First-principles data

Compound & Symmetry & System & Theory & Remark & ω$_{max}$(Γ) [cm^-1] & measured \\
\hline
BaHgAsH & P4/nmm & (001) in-plane biaxial strain of -0.5% & PET-MAD-S 1.6 (machine-learned potential) & without LO-TO splitting & 746 & - \\
ordered YIn$_{1.5}$Ga$_{1.5}$N$_{4}$ & P3m1 & - & PET-MAD-S 1.6 (machine-learned potential) & without LO-TO splitting & 731 & - \\
ordered Hf$_{0.5}$Zr$_{0.5}$SeTe & C2/m & - & r2SCAN+D3(BJ) & without LO-TO splitting & 228 & - \\
V5Cu & Cmmm & - & PET-MAD-S 1.6 (machine-learned potential) & without LO-TO splitting & 277 & - \\
PbZrP$_{2}$O$_{8}$ & P$\bar{3}$m1 & - & SevenNet-0 (machine-learned potential) & without LO-TO splitting & 1124 & - \\
Ti$_{4}$IrZn & P4/mmm & - & PET-OMat-S (machine-learned potential) & without LO-TO splitting & 322 & - \\
Hf$_{2}$TiSe$_{6}$ & P$\bar{3}$m1 & - & r2SCAN+D3(BJ) & without LO-TO splitting & 281 & - \\
BeTe (beryllium telluride) & P$\bar{3}$m1 & - & rev-vdW-DF2 & without LO-TO splitting & 469 & BeTe (F-43m): highest zone-centre phonon 461 cm⁻¹ (film, Raman scattering) \\
HfMnAuRh & F$\bar{4}$3m & at the lattice parameters of HfMnRuRh & GGA-PBEsol & without LO-TO splitting & 214 & - \\
Ba2C2Te & C2/m & - & HISS & without LO-TO splitting & 1982 & - \\
TiIrCoAl & F-43m & - & r²SCAN & without LO-TO splitting & 329 & - \\
MgHgS2 & C2/m & - & PET-MAD-S 1.6 (machine-learned potential) & without LO-TO splitting & 377 & - \\
Zr$_{2}$NbRuN$_{4}$ & Pmm2 & - & GGA-PBEsol & without LO-TO splitting & 706 & - \\
CsVOBr3Cl & P1 & on the lattice of RbVOBr3Cl & r2SCAN+rVV10 & without LO-TO splitting & 1020 & - \\
CaZrN$_{2}$ & R$\bar{3}$m & - & GGA-PBEsol & without LO-TO splitting & 604 & - \\
Ta$_{2}$FeCoNi$_{4}$ & Cmmm & - & EAM (force field) & without LO-TO splitting & 300 & - \\
LaIn$_{2}$BiTe$_{4}$ & P2/m & - & SevenNet-l3i5 (machine-learned potential) & without LO-TO splitting & 112 & - \\
ZrFe$_{5}$O$_{3}$ & P31m & at the lattice parameters of ZrTi$_{5}$O$_{3}$ & GGA-PBEsol & without LO-TO splitting & 558 & - \\
Ta$_{2}$MoN$_{3}$ & R32 & - & HSE & without LO-TO splitting & 598 & - \\
IrIn2 & I4/mcm & - & GGA-PBEsol & without LO-TO splitting & 202 & - \\
ordered Sr$_{0.5}$Ca$_{0.5}$RuSi$_{0.25}$Ge$_{0.75}$ & I4mm & (001) in-plane biaxial strain of +0.8% & MACE-MPA-0 (machine-learned potential) & without LO-TO splitting & 328 & - \\
Ba$_{2}$SrO$_{3}$ & Immm & +3% [010] uniaxial strain, lateral dimensions fixed & r²SCAN & without LO-TO splitting & 331 & - \\
Ti$_{2}$ZrS$_{4}$Se$_{2}$ & P3m1 & (0001) in-plane biaxial strain of -0.5% & r2SCAN+D3(BJ) & without LO-TO splitting & 368 & - \\
ordered ZnSn$_{0.5}$Si$_{0.5}$N$_{2}$ & I$\bar{4}$ & (001) in-plane biaxial strain of +1% & r²SCAN & without LO-TO splitting & 791 & - \\
NiGaAl & F$\bar{4}$3m & - & r²SCAN & without LO-TO splitting & 289 & - \\
ordered Sn$_{0.5}$Si$_{0.25}$Ge$_{0.25}$O$_{2}$ & I$\bar{4}$m2 & - & r²SCAN & without LO-TO splitting & 970 & - \\
Cu2ZnBr4 & P-42m & at 3 GPa & HISS & without LO-TO splitting & 228 & - \\
pyrite-type silicon dioxide & - & - & vdW-DF3-opt1 & without LO-TO splitting & 804 & SiO2 (rutile (stishovite), P42/mnm): highest zone-centre phonon 967 cm⁻¹ (Raman scattering) \\
zinc-blende boron nitride & - & sheared by +2.25% between the [110] and [001] axes & AM05 & without LO-TO splitting & 1083 & unstrained BN (zinc blende, F-43m): highest zone-centre phonon 1055 cm⁻¹ (UV Raman) \\
CsBiSeTe & R3m & - & r²SCAN & without LO-TO splitting & 141 & - \\
Fr$_{2}$AsOCl$_{4}$F & I4mm & -0.8% strain applied along the [001] axis & GGA-PBEsol & doubtful: the cell isn't fully relaxed; without LO-TO splitting & 837 & - \\
D022 tantalum trialuminide & - & (100) in-plane biaxial strain of -1% & GGA-PBEsol & without LO-TO splitting & 366 & - \\